Calculated properties

Formula, Symmetry, System, experiment, Functional, Computed VBM–CBM gap [eV]
rock-salt SnTe, Fm-3m, +1% biaxial strain in the (110) plane, "unstrained SnTe (rock salt, Fm-3m): band gap = 0.18 eV", HSE, 0.0
monoclinic cesium strontium bromide (CsSrBr3), Cm, -, -, HSE06@PBE, 5.4
monoclinic InGaAlP3, Cm, +1.6% isotropic strain within the (100) plane, -, PBE0@PBE, 2.9
orthorhombic Mg2Zn3O5, Imm2, -2.25% isotropic strain within the (001) plane, "Zn0.6Mg0.4O (alloy, wurtzite, P63mc): optical gap = 4.35 eV (film, 298 K, approximate, excitonic absorption edge, barrier layers, optical transmittance)", HSE06@PBE, 3.4
GaAl3O6, R3, -, "GaAl3O6 (alloy, R-3c): band gap = 7.88 eV (film, XPS energy-loss onset)", PBE0@PBE, 7.4
WSe2, -, sheet, -, r²SCAN, 1.6
tetragonal Mn3PtO, P-4m2, uniaxially strained by +0.8% along [110], -, GGA-PBEsol, 0.0
2H-PbI2, P-3m1, "+3% biaxial strain in the (0001) plane, other dimensions held", "unstrained PbI2 (P-3m1): band gap = 2.55 eV (a direct gap, at about 4 K, from the exciton series)", PBE0, 3.6
rhombohedral chromium(III) telluride (Cr2Te3), R-3, -, -, r²SCAN, 0.0
rhombohedral Mg2CdZnO4, R3m, at 1.5 GPa, -, WC, 1.5
hexagonal rubidium graphite (RbC8), P6/mmm, +2% isotropic strain within the (0001) plane, "unstrained RbC8 (Fddd): band gap = 0 eV (a metal, no gap)", GGA-PBEsol, 0.0
monoclinic SnSi3O8, C2/m, -, -, WC, 3.1
ScGaN2, P-3m1, on the lattice of ScAlN2, -, GGA-PBEsol, 0.4
tetragonal AgNi, P4/mmm, "[001] axis strained by +2.4%, remaining dimensions unchanged", -, LDA (VWN), 0.0
trigonal Ti2NbCu3, P3m1, at 15 GPa, -, GGA-PBEsol, 0.0
WMoTe4, -, "free-standing 2D crystal, both in-plane lattice constants changed by +1.6%", -, HSE06@PBE, 1.5
AlIn, P4/mmm, +3% uniaxial strain along [001], -, GGA-PBE, 0.0
orthorhombic Ba2CaTi3O9, Amm2, +0.75% isotropic strain within the (001) plane, -, GGA-PBEsol, 2.2
tetragonal W4Ag, I4/m, -, -, GGA-PBEsol, 0.0
Pb2ZrTiO6, Pmm2, -, -, LAK, 2.9
trigonal FeCoNi, P3m1, at the lattice parameters of FeCoPd, -, GGA-PBEsol, 0.0
GeSi3, P-4m2, -1.5% biaxial strain in the (001) plane, -, GGA-PBE, 0.2
orthorhombic Ge3Si5, Cmm2, -, -, GW (G0W0@PBE), 0.8
Pb3Cd2Se5, C2/m, -1% biaxial strain in the (001) plane, -, HSE06@PBE, 0.9